First-principles data

- iron oxide (FeO) (space group P4_2/mmc): HSE06 (remark: not the ground state; doubtful: it relaxed to a cell whose proportions differ from the given one's by over 8%; without LO-TO splitting) top optical phonon 662 cm-1; vs expt.: FeO (rock salt, Fm-3m): highest zone-centre phonon = 320 cm⁻¹ (inelastic neutron scattering)
- antifluorite Mg2Ge (space group Fm-3m): r²SCAN bulk modulus 57 GPa; vs expt.: bulk modulus = 54.6 GPa (single crystal, from measured single-crystal elastic constants)
- Ca3Ag (space group P-6m2), on the lattice of Ca3Mg: GGA-PBEsol density of states within about 0.2 eV of the Fermi level 0.866 states/eV per atom, mean Fermi velocity 3.844 10⁵ m/s, Drude plasma energy (mean over directions) 3.676 eV, Drude plasma energy (in the basal plane) 3.377 eV, Drude plasma energy (along c) 4.212 eV, resistivity times mean free path, ρλ (mean over directions) 18.24 10⁻¹⁶ Ω m²
- Ta3Ru intermetallic (space group Fm-3m): SCAN+rVV10 density of states within about 0.2 eV of the Fermi level 0.580 states/eV per atom, mean Fermi velocity 5.433 10⁵ m/s
- LuCoH6 (space group R-3m): r²SCAN lowest optical phonon at the zone centre (negative if imaginary) 73.19 cm⁻¹, mean electronic relative permittivity 7.337, long-wavelength refractive index (mean over directions) 2.709, birefringence (extraordinary less ordinary index) 0.136
- ordered Al1.5Ga0.5O3 (space group Pc), uniaxially strained by +2% along [010], zero transverse strain: LDA calculated band gap 4.17 eV; vs expt.: Al1.5Ga0.5O3 (alloy, R-3c): band gap = 7.88 eV (film, XPS energy-loss onset)
- Nb5In3 intermetallic (space group Cmmm): PET-MAD-S 1.6 (machine-learned potential) (remark: without LO-TO splitting) top optical phonon 227 cm-1
- lead sulfide (PbS2) (space group P4_2/mnm): GGA-PBEsol volume 26.1 Å³/atom
- SiC (space group I212121), at 15 GPa: r²SCAN volume 10.2 Å³/atom; vs expt.: SiC (R3m) at ambient pressure: volume = 10.34 Å³/atom (diffraction)
- yttrium nickel germanide (YNi4Ge) (space group Cmmm): r2SCAN-L calculated band gap 0.00 eV
- Hg3ZnSe2Te2 (space group R3m): r²SCAN lowest optical phonon at the zone centre (negative if imaginary) 18.51 cm⁻¹
- Cu2ZnSnSe3S (space group Cm): r²SCAN volume 22.2 Å³/atom
- yttrium manganese silicide (YMnSi) (space group P4/nmm): LDA density of states within about 0.2 eV of the Fermi level 0.774 states/eV per atom, spin polarisation near the Fermi level -38.10 %, largest spin moment on one atom 2.354 μB
- barium lanthanum ruthenium oxide (Ba2LaRuO6) (space group R-3), -1.5% isotropic strain within the (0001) plane: r²SCAN (remark: not the ground state) largest spin moment on one atom 1.811 μB, energy relative to the unstrained cell 3.933 meV/atom, mean in-plane stress, positive in tension -2.581 GPa; vs expt.: unstrained Ba2LaRuO6 (P-1): ordered moment = 1.96 μB (powder, for Ru, neutron diffraction)
- gallium aluminum phosphide (Ga5AlP6) (space group P31m): HSEsol calculated band gap 2.13 eV
- BeZn3S2Se2 (space group Amm2): DD-PBE0 calculated smallest direct gap 3.307 eV
- MgPd5 intermetallic (space group Cmmm): PBEsol+DMFT largest lasting moment of a d shell in the paramagnet 0.065 μB, largest instantaneous moment of a d shell 0.630 μB, mass enhancement of the quasiparticles 1.103
- Ruddlesden-Popper Ba2PbO4: HSE06 calculated smallest direct gap 3.106 eV
- calcium magnesium selenide (CaMgSe2) (space group R-3m): r²SCAN hole mass (harmonic mean over directions) 0.437 m_e, shear modulus (Hill average) 37.38 GPa, Young's modulus (Hill average) 92.57 GPa, elastic constant C11 106.4 GPa, elastic constant C12 35.13 GPa
- AgCuPS4 (space group I-4), -4.5% biaxial strain in (001), no Poisson relaxation: AM05 density of states within about 0.2 eV of the Fermi level 0.711 states/eV per atom
- SrCd2PbTeSe3 (space group Pm): PET-OMAD-S (machine-learned potential) shear modulus (Hill average) 13.71 GPa, Young's modulus (Hill average) 36.87 GPa, Poisson's ratio (Hill average) 0.345, longitudinal speed of sound in a polycrystal 3.118 km/s, transverse speed of sound in a polycrystal 1.518 km/s, elastic Debye temperature 161.9 K
- TiSnS2Se2 (space group Pm), at 6 GPa: LDA density of states within about 0.2 eV of the Fermi level 0.269 states/eV per atom
- Al4La intermetallic (space group I4/mmm): LDA density of states within about 0.2 eV of the Fermi level 0.537 states/eV per atom
- francium potassium bromide (FrKBr2) (space group R-3m): r²SCAN lattice constant a 4.925 Å, lattice constant c 24.82 Å, density 4.032 g/cm³, mean distance to the nearest neighbour 3.442 Å, mean distance from Fr to its 6 nearest neighbours 3.684 Å
- Sc2ZrPd3 intermetallic (space group P4/mmm): vdW-DF-C09 density of states within about 0.2 eV of the Fermi level 0.874 states/eV per atom
- RbIBr (space group C2/m): r²SCAN energy of formation -1.47 eV/atom
- MgZnHg4Se4Te2 (space group Cm), at 8 GPa: r²SCAN volume 24.7 Å³/atom
- TiZn2Al (space group P4/mmm): r2SCAN+SOC energy of formation -0.36 eV/atom
- calcium lanthanum vanadium oxide (CaLa2VO6) (space group R-3): MS-PBEl net moment 0.10 μB/atom
- hafnium titanium molybdenum nitride (Hf2TiMoN4) (space group P2/m): MACE-MPA-0 (machine-learned potential) (remark: without LO-TO splitting) top optical phonon 522 cm-1
- cesium beryllium chloride (CsBeCl3) (space group Cmc2_1): GGA-PBEsol (remark: doubtful) hole mass (harmonic mean over directions) 2.206 m_e
- Ca2AsH (space group P-3m1): r²SCAN volume 25.4 Å³/atom